Calculated properties

- ZrNiGa (P-62m, hexagonal), Y atom occupying a Zr lattice site, 1 in 9: r2SCAN+SOC density of states N(E) averaged over approximately E_F ± 0.4 eV 0.414 states/eV per atom
- Fe6PtNi2 (C2/m, monoclinic): PBEsol (remark: without LO-TO splitting) highest phonon wavenumber at q = 0 (without LO–TO splitting) 289 cm⁻¹
- BaCuZn2 (R3m): PET-OMat-S (machine-learned potential) atomic volume 24.1 A^3/atom
- Ni4GeSi3 (Pmn21, orthorhombic): PBEsol atomic volume 12.1 A^3/atom
- CoPS (P21/c), (010) surface, 8.0 Å film: PET-OMat-S (machine-learned potential) specific surface energy 1.18 J/m2
- Au5Ag2 (001) surface (C2/c, monoclinic), 7.5 Å film: rev-vdW-DF2 (remark: doubtful: it includes the strain energy of another functional's geometry) specific surface energy 1.27 J/m2
- Cd5HgS3Se3 (Cm): r2SCAN0 calculated electronic band gap 2.29 eV
- Pt4S5Te3 (Pm, monoclinic), neutral native S interstitial, 24-atom cell: r2SCAN+rVV10 largest atomic shift in the host crystal 0.329 Å
- PdAu3In2 (100) surface (C2/m, monoclinic), 5.9 Å film: HSE06 (remark: doubtful: the k-mesh, or the interpolation on it, may be too coarse) WF 4.38 eV
- VSn2Se6 (P-31m, trigonal), 2D sheet, 2 layers: rev-vdW-DF2 (remark: doubtful: the cells may differ in a second way, such as a distortion that only some of them made, so their differences needn't come from the stated change) density of states N(E) averaged over approximately E_F ± 0.2 eV 0.294 states/eV per atom
- Ba2MgAl2As4 (P-1, triclinic), Na atom occupying a Mg lattice site, 1 in 4: r²SCAN cell length a 4.112 Å, unit-cell edge length b 7.534 Å, lattice parameter c 8.238 Å, doped-site bond distance d_avg, averaged over the 4 nearest neighbours 2.912 Å, ΔV_atom/V_atom 0.763 %
- YNiIn (10-10) surface (P-62m, hexagonal), 12.7 Å film: WC WF 2.85 eV
- Zr2ScIr6Co3 (C2/m, monoclinic): r²SCAN calculated electronic band gap 0.00 eV
- Nb2MoVS8 (Pmm2), neutral Mo-on-Nb antisite (site 1 of 2), 24-atom cell, from the pure elements: PBEsol (remark: doubtful: it includes the strain energy of another functional's geometry) formation enthalpy 0.52 eV
- TiV3 (Fm-3m, cubic), neutral vacant vanadium site (next to 4 Ti and 4 V), 32-atom cell, V-rich: LDA (remark: doubtful: it includes the strain energy of another functional's geometry) formation enthalpy 1.73 eV
- CaOCl (C2/m), sheet, 1 layer: v2-sregTM IP 7.38 eV
- monoclinic magnesium tungstate, Re atom occupying a W lattice site, 1 in 4: rev-vdW-DF2 calculated maximum gap around the Fermi energy 2.596 eV, calculated electronic gap between occupied and empty levels 0.115 eV; vs measured: undoped MgWO4 (wolframite, P2/c): band gap = 4.06 eV (direct, optical absorption)
- V9W (P21/m), (010) surface, 8.4 Å film: r2SCAN+SOC density of states N(E) averaged over approximately E_F ± 0.2 eV 1.367 states/eV per atom
- BaIrO5 (P-1, triclinic): r²SCAN atomic volume 13.8 A^3/atom
- MgPd8 (100) surface (I4/mmm, tetragonal), 16.5 Å film: HSE06 (remark: doubtful: it includes the strain energy of another functional's geometry) specific surface energy 1.58 J/m2
- IrPTe (010) surface (Pmn21, orthorhombic), 9.8 Å film: SOGGA specific surface energy 1.57 J/m2
- InGaF6 (P-31c, trigonal), neutral vacant F site, 48-atom cell, from the pure elements: optB88-vdW (remark: doubtful: it includes the strain energy of another functional's geometry) formation enthalpy 4.87 eV
- PtAu3In2 (100) surface (C2/m, monoclinic), 19.0 Å film: HISS calculated electronic band gap 0.00 eV
- lead metasilicate (Pm-3m, cubic): AM05 atomic volume 10.1 A^3/atom; vs measured: PbSiO3 (P2/c): volume = 14.93 Å³/atom (diffraction)